DFT results

- LiO3Cl in P21/m: DFT (PBEsol) mass density 2.273 g/cm3, average nearest-neighbor distance 1.607 Å, a 4.236 Å, unit-cell edge length b 5.488 Å, c lattice constant 5.794 Å, angle β between the conventional lattice vectors a and c 101.4 degrees [measured: LiO3Cl (phase not stated): density 2.631 g/cm³ (293 K)]
- BaSrGe2S6 in P-6m2: MACE-MPA-0 (machine-learned potential) (remark: without LO-TO splitting) ω_max(Γ) 303 cm^-1
- molybdomenite (PbSeO3): DFT (PBEsol) mass density 7.095 g/cm3, average nearest-neighbor distance 1.870 Å, a 4.498 Å, unit-cell edge length b 5.533 Å, c lattice constant 6.563 Å, angle β between the conventional lattice vectors a and c 106.7 degrees [measured: density 7 g/cm³ (monoclinic, 298 K), a = 4.544, b = 5.514, c = 6.634 Å (single crystal, single-crystal X-ray diffraction, on the paper's own axes)]
- zinc-blende SiGe in F-43m: SevenNet-l3i5 (machine-learned potential) cell volume per atom 21.9 Å³/atom
- Bi2O2Se in I4/mmm, +0.8% biaxial strain in the (001) plane: MACE-MPA-0 (machine-learned potential) strain energy per atom 1.381 meV per atom, average in-plane stress (σ_xx + σ_yy)/2 (tensile > 0) 1.442 GPa
- BiNiO3 in R3c: DFT (PBE) (remark: without LO-TO splitting) ω_max(Γ) 472 cm^-1
- K2Nb4V2O13 in C2/m: PBE+U a 15.99 Å, unit-cell edge length b 4.020 Å, c lattice constant 9.649 Å, angle β between the conventional lattice vectors a and c 99.50 degrees
- CoAg2Cu in P-6m2: WC (remark: doubtful: it includes the strain energy of another functional's geometry) E_form 0.32 eV atom⁻¹